Task: estimate the r2SCAN+rVV10 result for NiSb2Te5 (P1, no. 1).
Answer: calculated band gap 0.00 eV

Q: What does the learned potential PET-MAD, at its own relaxed structure and not DFT's give for La4CuP4O (C2/m)?
A: The volume in a learned potential, at its own relaxed structure is 23.46 Å³ per atom, the formation energy in a learned potential, at its own relaxed structures is -1.775 eV per atom and the energy above rivals in a learned potential, at its own relaxed structures is 117 meV per atom.

Q: What does DFT-r2SCAN give for W7Si3 (R-3m, no. 166)?
A: The volume is 14.8 Å³ per atom.

Task: estimate the DFT-HSE06 result for SO2F2 (Fmm2).
Answer: calculated band gap 8.21 eV

Task: estimate the r2SCAN+rVV10 result for YZrAsS5 (P21/c, no. 14).
Answer: density 4.04 g/cm³, energy above competing phases 28 meV/atom and cohesive energy 5.08 eV/atom

Q: What does DFT-r2SCAN give for YIn3O3 (P3m1, no. 156)?
A: The energy above competing phases is 35 meV/atom.

Task: estimate the r2SCAN+rVV10 result for Pr2Cd3Sb4 (Cmcm, no. 63).
Answer: density 7.47 g/cm³, energy above competing phases 19 meV/atom and states at Fermi level 0.31 per eV per atom

Q: What does r2SCAN+U give for CrV2O6 (Pc, no. 7)?
A: The volume is 9.9 Å³ per atom.

Q: What does AFQMC on cohesion (with the RPA's size correction) give for AlSi3C3N (P3m1, no. 156)?
A: The cohesive energy by AFQMC is 6.30 eV per atom and the share of the cohesive energy that comes from correlation is 32 %.

Task: estimate the DFT-HSE06 result for PbTcO3 (Imma, no. 74).
Answer: calculated band gap 2.55 eV

Q: What does DFT-r2SCAN give for YPO4 (I41/a)?
A: The bulk modulus is 171 GPa.
Measurements on YPO4 (zircon, I41/amd) find a bulk modulus of 149 GPa (300 K, synchrotron powder XRD).

Q: What does DFT-r2SCAN give for Ba2CaSe (P4/nmm, no. 129)?
A: The formation energy is -1.11 eV per atom.

Task: estimate the DFT-PBEsol result for the (10-10) surface of ZrTi3Mn8 (P3m1, no. 156) (treated as non-magnetic).
Answer: surface energy 2.96 J/m²

Task: estimate the r2SCAN+rVV10 result for the (001) surface of Fr4Sr3CaBi4 (P-42m).
Answer: ionization energy 2.45 eV

Task: estimate the DFT-r2SCAN result for Nd2Tb4O8(O2) (P21/c).
Answer: volume 15.1 Å³ per atom

Q: What does DFT-r2SCAN give for Ag3B2 (P21/c)?
A: The density is 8.68 g/cm³, the energy above competing phases is 96 meV/atom, the cohesive energy is 4.10 eV/atom and the states at Fermi level is 0.21 per eV per atom.

Task: estimate the a learned potential, on a structure that the potential relaxed and DFT didn't result for Zr3MnRuZnO (F-43m, no. 216).
Answer: volume by a learned potential, on a structure that it relaxed and DFT didn't 15.37 Å³ per atom, formation energy by a learned potential, on a structure that it relaxed and DFT didn't -1.068 eV per atom and energy above rivals by a learned potential, on a structure that it relaxed and DFT didn't 79 meV per atom

Q: What does r2SCAN+U give for Sr3Cr2O7 (I4/mmm, no. 139)?
A: The density is 5.41 g/cm³ and the energy above competing phases is 6 meV/atom.

Task: estimate the DFT-r2SCAN result for Co3Pd4Be5 (P4/mmm, no. 123) (remark: the magnetic order is undecided).
Answer: magnetic moment 0.44 μB per atom

Task: estimate the DFT-r2SCAN result for Li6LaAs3 (P63mc, no. 186).
Answer: formation energy -1.01 eV per atom

Q: What does DFT-r2SCAN give for PtHg (P4/n, no. 85)?
A: The formation energy is 0.01 eV per atom.
Measurements on PtHg (P4/mmm) find a formation enthalpy of -18.4 kJ/mol (quoted).

Task: estimate the DFT-r2SCAN result for WRu3 (P63/mmc, no. 194).
Answer: bulk modulus 335 GPa

Task: estimate the r2SCAN+rVV10 result for Y2TaS5 (R-3m).
Answer: calculated band gap 0.00 eV

Task: estimate the r2SCAN+rVV10 result for HfNi4As4 (P4/m, no. 83).
Answer: magnetic moment 0.00 μB per atom